At the rev-vdW-DF2 level, a 2D sheet of NbW$_2$S$_5$Se (uniaxial strain of -3% parallel to the shortest primitive vector) shows a DOS within ~0.2 eV of E$_F$ of 0.417 states/eV per atom, an elastic strain energy of 12.34 meV/atom and a uniaxial stress (tension positive) of -4.211 N/m.
According to PBE, cubic CaSbO$_3$ (space group #221) has a DOS within ~0.2 eV of E$_F$ of 0.141 states/eV per atom.
According to WC, cubic zirconium(IV) selenide (ZrSe$_2$) (space group #225) (remark: doubtful) has a DOS within ~0.2 eV of E$_F$ of 0.489 states/eV per atom.
At the LDA level, trigonal Sn$_4$C$_3$Ge (space group #156) (-1.2% (11$\bar{2}$0) biaxial strain) shows a DOS within ~0.2 eV of E$_F$ of 0.153 states/eV per atom, an elastic strain energy of 3.265 meV/atom and a mean in-plane normal stress in the tension-positive convention of -2.629 GPa.
According to r2SCAN+rVV10, HfTaS2Se2 (space group P3m1) has a DOS within ~0.2 eV of E$_F$ of 0.358 states/eV per atom.
At the TPSS level, trigonal WSiC$_2$ (space group #156) shows a DOS within ~0.2 eV of E$_F$ of 0.394 states/eV per atom.
At the WC level, orthorhombic Rh$_3$Cu (space group #47) shows a DOS within ~0.2 eV of E$_F$ of 1.352 states/eV per atom and an average v$_F$ of 2.719 10⁵ m/s.
At the PBE level, elemental ruthenium (Ru) shows a DOS within ~0.2 eV of E$_F$ of 0.781 states/eV per atom and an average v$_F$ of 6.697 10⁵ m/s.
According to r²SCAN, rhombohedral Nb$_5$CN$_4$ (space group #166) (3 GPa) has a DOS within ~0.2 eV of E$_F$ of 0.396 states/eV per atom.
At the vdW-DF-cx level, monoclinic MnFe$_4$Pt$_2$Ni$_3$ (space group #6) (uniaxial strain ∥ [010]: +1%) shows a DOS within ~0.2 eV of E$_F$ of 0.719 states/eV per atom, a spin polarisation near the Fermi level of -43.54 % and a largest local magnetic moment (spin contribution) of 3.296 μB.
At the PBEsol level, Pb2HfNbO6 (space group P4/mmm) (-1.2% biaxial strain in the (110) plane) shows a DOS within ~0.2 eV of E$_F$ of 0.357 states/eV per atom, an elastic strain energy of 3.362 meV/atom and a mean in-plane normal stress in the tension-positive convention of -3.006 GPa.
At the LDA level, tetragonal VAu$_4$ (space group #87) ((110) plane strained biaxially by +2.4%, remaining dimensions unchanged) shows a DOS within ~0.2 eV of E$_F$ of 1.016 states/eV per atom, a spin polarisation near the Fermi level of 71.65 %, a largest local magnetic moment (spin contribution) of 1.909 μB, an elastic strain energy of 21.04 meV/atom and a mean in-plane normal stress in the tension-positive convention of 7.899 GPa. In experiments on unstrained VAu4 (I4/m), the ordered moment is 1 μB (for V, pulsed-field magnetization).
At the PBE level, trigonal Pb$_3$Si$_5$ (space group #156) (keeping the Pb$_3$Ge$_5$ lattice) shows a DOS within ~0.2 eV of E$_F$ of 0.304 states/eV per atom.
According to LDA, orthorhombic WMo (space group #65) has a DOS within ~0.2 eV of E$_F$ of 0.554 states/eV per atom and an average v$_F$ of 7.558 10⁵ m/s.
At the PBEsol level, hexagonal Pd$_2$Ir$_2$GeSi (space group #187) shows a DOS within ~0.2 eV of E$_F$ of 0.504 states/eV per atom.
At the PBE level, a 2D sheet of Zr$_2$WTiSe$_8$ (remark: doubtful) shows a DOS within ~0.2 eV of E$_F$ of 0.484 states/eV per atom.
According to PBE, tetragonal tungsten digermanide (WGe$_2$) (space group #139) (+0.5% (100) biaxial strain) has a DOS within ~0.2 eV of E$_F$ of 0.306 states/eV per atom, an average v$_F$ of 4.625 10⁵ m/s, an elastic strain energy of 0.821 meV/atom and a mean in-plane normal stress in the tension-positive convention of 1.709 GPa.
According to PBE, orthorhombic PtCoNi$_2$B$_2$ (space group #42) has a DOS within ~0.2 eV of E$_F$ of 0.613 states/eV per atom, a spin polarisation near the Fermi level of -8.01 % and a largest local magnetic moment (spin contribution) of 0.858 μB.
At the PBE level, orthorhombic ZnAuAg$_2$ (space group #25) shows a DOS within ~0.2 eV of E$_F$ of 0.272 states/eV per atom.
According to PBE, TiCuRu2 (space group R3m) has a DOS within ~0.2 eV of E$_F$ of 1.282 states/eV per atom.
At the PBEsol level, beta′-AgZn (space group Pm-3m) shows a DOS within ~0.2 eV of E$_F$ of 0.243 states/eV per atom and an average v$_F$ of 14.66 10⁵ m/s.
At the PBEsol level, tetragonal La$_2$MnN$_2$Cl$_2$ (space group #139) shows a DOS within ~0.2 eV of E$_F$ of 0.336 states/eV per atom and a spin polarisation near the Fermi level of -80.75 %.
At the r²SCAN level, monoclinic Ag$_3$Cu$_3$Sn$_2$ (space group #6) (-3% (001) biaxial strain) shows a DOS within ~0.2 eV of E$_F$ of 0.246 states/eV per atom.
According to PBE, CoFe (space group P-6m2) (+4.5% shear strain between [0001] and [11-20]) (remark: not the ground state) has a DOS within ~0.2 eV of E$_F$ of 1.516 states/eV per atom, a spin polarisation near the Fermi level of -69.98 %, a largest local magnetic moment (spin contribution) of 2.439 μB, an elastic strain energy of 1.325 meV/atom and a shear stress of 0.606 GPa. Experiment gives unstrained Fe0.5Co0.5 (B2, Pm-3m) an ordered moment of 3 μB (for Fe, ordered alloy, approximate value, polarised neutron diffraction).
According to LDA, monoclinic Si$_2$GeC (space group #8) (uniaxial strain ∥ [010]: +1%) has a DOS within ~0.2 eV of E$_F$ of 0.108 states/eV per atom, an elastic strain energy of 0.828 meV/atom and a uniaxial tensile stress (negative in compression) of 1.767 GPa.
According to PBEsol, rhombohedral CrTiCN (space group #160) (+1% (0001) biaxial strain) (remark: not the ground state) has a DOS within ~0.2 eV of E$_F$ of 0.703 states/eV per atom, an average v$_F$ of 2.591 10⁵ m/s, a spin polarisation near the Fermi level of 42.70 %, a largest local magnetic moment (spin contribution) of 1.793 μB, an elastic strain energy of 2.102 meV/atom and a mean in-plane normal stress in the tension-positive convention of 4.265 GPa.
According to LDA, VHf2NbC4 (space group Pmmm) has a DOS within ~0.2 eV of E$_F$ of 0.401 states/eV per atom.
At the PBE level, ThCr2Si2-type BaPd2As2 (space group I4/mmm) (on the lattice of CaPd2As2) shows a DOS within ~0.2 eV of E$_F$ of 0.402 states/eV per atom, a Drude ħω_p (rms average over x, y and z) of 4.695 eV, a free-carrier plasma energy in the ab plane of 4.296 eV, a c-axis Drude plasma frequency of 5.405 eV, a direction-averaged ρλ of 14.59 10⁻¹⁶ Ω m² and a ρλ figure of merit for basal-plane transport of 17.20 10⁻¹⁶ Ω m².
According to r²SCAN, MnCoNi6 (space group Pmm2) has a DOS within ~0.2 eV of E$_F$ of 0.885 states/eV per atom, a spin polarisation near the Fermi level of -69.34 % and a largest local magnetic moment (spin contribution) of 3.538 μB.
According to optB88-vdW, orthorhombic SbB$_3$N$_4$ (space group #44) has a DOS within ~0.2 eV of E$_F$ of 0.198 states/eV per atom.
According to PBEsol, CuZr (space group Pm-3m) (-1% uniaxial strain along [110]) has a DOS within ~0.2 eV of E$_F$ of 1.337 states/eV per atom, an average v$_F$ of 3.072 10⁵ m/s, an elastic strain energy of 0.055 meV/atom and a uniaxial tensile stress (negative in compression) of -0.505 GPa.
According to r²SCAN, tetragonal Ba$_2$RuNbO$_6$ (space group #123) (7.5 GPa) has a DOS within ~0.2 eV of E$_F$ of 0.184 states/eV per atom, a spin polarisation near the Fermi level of -77.51 % and a largest local magnetic moment (spin contribution) of 0.720 μB.